First-principles data

| Formula | Symmetry | Case | Functional | Remark | Result | measured |
|---|---|---|---|---|---|---|
| monoclinic NaGa(SO4)2 | C2/m, No. 12 | (0 0 1) slab | band alignment in G0W0 (on r²SCAN's bands) | - | G0W0 ionization potential of the most stable surface 8.24 eV; E_vac − E_CBM (G_0W_0) -0.19 eV | - |
| Cr23C6-type Co23B6 | - | - | DFT-r2SCAN | - | G 87 GPa; Young's modulus E 233 GPa | - |
| trigonal InGeS3 | P-31m, No. 162 | - | DFT-r2SCAN | - | mass per unit volume 3.98 g/cm3; energy above the lowest-energy combination of other phases 7 meV per atom; cohesive energy (E_coh) 3.57 eV atom⁻¹ | - |
| cubic BiRhSe | P213, No. 198 | - | r²SCAN+rVV10 | - | mass per unit volume 10.32 g/cm3; energy above the lowest-energy combination of other phases -110 meV per atom; cohesive energy (E_coh) 4.19 eV atom⁻¹ | density = 10.47 g/cm³ (pyrite type, 298 K, ordered, X-ray density) |
| orthorhombic ZnGaSnSb3 | C2221, No. 20 | - | r²SCAN+rVV10 | - | area-averaged γ of the equilibrium crystal shape (ECS) 0.69 J/m^2; Wulff area ratio A_{hkl}/A_total for the dominant form 22 %; flatness of the Wulff construction 1.042; degree of elongation of the equilibrium particle shape 1.01; particle sphericity from the Wulff construction 0.96; formation energy of a 5 nm nanoparticle 0.042 eV atom⁻¹ | - |
| Sr26CaO27 | Fm-3m | - | r²SCAN0 | - | formation enthalpy -2.96 eV atom⁻¹ | - |
| rhombohedral Ba12MgAu7 | R-3, No. 148 | (10-11) slab | DFT-r2SCAN | - | workfunction 2.32 eV | - |
| Zr5Si2Te2 | Cmce | - | DFT-r2SCAN | - | volume 21.0 Å^3/atom | - |
| Cu2InAlSeS3 | P1 | As on Se's site | the study of a defect (r²SCAN, against HSE06's band edges) | - | defect formation energy at mid-gap under the most favorable growth conditions 0.78 eV; mid-gap defect formation energy minimised over sites and allowed chemical potentials 0.78 eV | - |
| monoclinic DyTiO3Cl | C2/m, No. 12 | - | DFT-HSE06 | 4f moments left out | magnetic moment 0.00 μB/atom | - |
| ε-Ag3Sn | Pmmn, No. 59 | (0 0 1) slab | DFT-r2SCAN | - | surface formation energy 0.68 J/m^2 | - |
| tetragonal Li6WN4 | P42/nmc, No. 137 | - | DFT-r2SCAN | - | magnetic moment 0.00 μB/atom | - |
| orthorhombic K4UTeO8 | Cmmm, No. 65 | ISPIN = 1 | r²SCAN+rVV10 | - | mass per unit volume 4.80 g/cm3; cohesive energy (E_coh) 4.78 eV atom⁻¹ | - |
| cubic Zr3Zn3C | Fd-3m, No. 227 | - | DFT-r2SCAN | - | bulk modulus B0 134 GPa | - |
| orthorhombic PrPt2Si | Pnma, No. 62 | (2 1 1) slab | DFT-r2SCAN | - | workfunction 3.78 eV | - |
| CoSn2 | I4/mcm | face: (1 1 0) | DFT-r2SCAN | - | surface energy of the most stable (110) termination 0.59 J/m^2 | - |
| monoclinic ordered TaW2.5Mo2.5 | C2/m, No. 12 | - | DFT-r2SCAN | - | formation enthalpy -0.09 eV atom⁻¹ | - |
| Sr3BiN | P63/mmc | - | DFT-r2SCAN | - | G 16 GPa; Young's modulus E 42 GPa | - |
| tetragonal Cs2HgGeTe4 | I-42m, No. 121 | (1 0 0) slab | band alignment in G0W0 (on r²SCAN's bands) | - | IP (G0W0) 5.94 eV; E_vac − E_CBM (G_0W_0) 4.47 eV | - |
| monoclinic Cu2HgSnTe2S2 | C2, No. 5 | V(S)^0 center, at the S-rich extreme | r²SCAN+rVV10 | - | E_f 1.60 eV | - |
| tetragonal YPd5Te | P4/mmm, No. 123 | - | DFT-r2SCAN | - | volume 18.3 Å^3/atom | - |
| V3CAs | Cmcm | (130) surface | BEEF-vdW, on RPBE's structures | - | H adsorption energy (BEEF-vdW) -0.63 eV | - |
| orthorhombic YSBr | Pmmn, No. 59 | - | r²SCAN+rVV10 | - | volume 29.1 Å^3/atom | - |
| hexagonal TlScS2 | P63/mmc, No. 194 | - | DFT-HSE06 | - | calculated lowest direct bandgap 2.65 eV; calculated band-gap energy (incl. SOC) 1.24 eV | band gap = 1.51 eV (optical) |